RPBE run on WSiC2 in P6_3mc, neutral vacancy on the Si sublattice (V_Si), 32-atom cell finished: electronic DOS in a window of about ±0.4 eV centered on the Fermi energy = 0.364 states/eV per atom
r2SCAN meta-GGA run on PdNiGe2 in Pmn2_1 finished: electronic DOS in a window of about ±0.4 eV centered on the Fermi energy = 0.313 states/eV per atom
r2SCAN meta-GGA run on Si6C5Ge in Pmm2 finished: electronic DOS in a window of about ±0.4 eV centered on the Fermi energy = 0.076 states/eV per atom
RPBE run on Mg2SnZnO4 in P4/mmm finished: electronic DOS in a window of about ±0.4 eV centered on the Fermi energy = 0.104 states/eV per atom
vdW-DF run on W2Mo2Se3Te5 in Pm, Sb atom occupying a Te lattice site (Sb_Te) (site 3 of 5), 10% Sb finished: electronic DOS in a window of about ±0.4 eV centered on the Fermi energy = 0.347 states/eV per atom
DFT (PBE) run on L12-ordered Fe3Pt finished: electronic DOS in a window of about ±0.4 eV centered on the Fermi energy = 1.168 states/eV per atom, spin polarization near the Fermi level = -29.55 %, max. atomic spin moment m_s = 2.599 Bohr magnetons; vs measured: ordered moment 2.7 μB (for Fe)
DFT (PBEsol) run on MgAl in R-3m finished: electronic DOS in a window of about ±0.4 eV centered on the Fermi energy = 0.426 states/eV per atom, Hill-averaged shear modulus G_H = 24.40 GPa, Young's modulus (Voigt–Reuss–Hill average) = 63.83 GPa, C11 = 85.18 GPa, C12 = 39.70 GPa, C13 = 38.18 GPa
DFT-LDA run on Tm2CdS4 in Fd-3m (remark: doubtful) finished: electronic DOS in a window of about ±0.4 eV centered on the Fermi energy = 2.084 states/eV per atom, spin polarization near the Fermi level = -90.81 %
r2SCAN meta-GGA run on CrNb3S6 in P6_322, neutral Cr-on-Nb antisite defect (Cr_Nb) (site 2 of 2), 40-atom cell finished: electronic DOS in a window of about ±0.4 eV centered on the Fermi energy = 0.181 states/eV per atom, spin polarization near the Fermi level = 79.07 %, total magnetization of the cell = 13.06 Bohr magnetons, max. atomic spin moment m_s = 2.778 Bohr magnetons
DFT (PBE) run on Sn2GeC2Si7 in Cm finished: electronic DOS in a window of about ±0.4 eV centered on the Fermi energy = 0.195 states/eV per atom
vdW-DF-cx run on cuprostibite (Cu2Sb), Ni atom occupying a Cu lattice site (Ni_Cu) (12-fold site), under -1.5% of biaxial strain in the (001) plane, 1 in 16 finished: electronic DOS in a window of about ±0.4 eV centered on the Fermi energy = 0.320 states/eV per atom
DFT (PBE) run on Fe3N in P6_322 finished: electronic DOS in a window of about ±0.4 eV centered on the Fermi energy = 0.860 states/eV per atom, spin polarization near the Fermi level = -43.83 %, max. atomic spin moment m_s = 2.083 Bohr magnetons; vs measured: ordered moment 2.2 μB (powder, for Fe, 4.2 K, time-of-flight neutron diffraction)